{"compound": "Pt8Cu3AgGa4", "space_group": "Immm", "system": "at 5 GPa", "method": "r2SCAN meta-GGA", "lattice constant a [Å]": 5.656, "lattice constant b [Å]": 6.988, "lattice constant c [Å]": 11.32, "density [g/cm³]": 15.87, "mean distance to the nearest neighbour [Å]": 2.622, "shortest distance from Cu to its first shell of neighbours [Å]": 2.596}
{"compound": "orthorhombic AgCNS", "space_group": "Pnnm", "system": "+3% biaxial strain in the (001) plane", "method": "r2SCAN meta-GGA", "lattice constant a [Å]": 7.148, "lattice constant b [Å]": 11.59, "lattice constant c [Å]": 3.950, "density [g/cm³]": 3.369, "mean distance to the nearest neighbour [Å]": 1.541, "shortest distance from S to its first shell of neighbours [Å]": 1.647, "measured": "AgCNS (Pnnm): a = 7.043, b = 11.219, c = 4.083 Å (diffraction, on the paper's own axes); unstrained AgCNS (C2/c): density = 3.746 g/cm³"}
{"compound": "Co₃Fe₃Ni₂Pt₂", "space_group": "Pm", "method": "GGA-PBEsol", "lattice constant a [Å]": 6.397, "lattice constant b [Å]": 2.731, "lattice constant c [Å]": 6.791, "density [g/cm³]": 11.96, "mean distance to the nearest neighbour [Å]": 2.439, "β of the conventional cell [°]": 94.81}
{"compound": "Ba₂Fe₃O₉Sr", "space_group": "P3̄m1", "method": "r2SCAN meta-GGA", "lattice constant a [Å]": 5.524, "lattice constant c [Å]": 6.756, "density [g/cm³]": 6.267, "mean distance to the nearest neighbour [Å]": 2.110}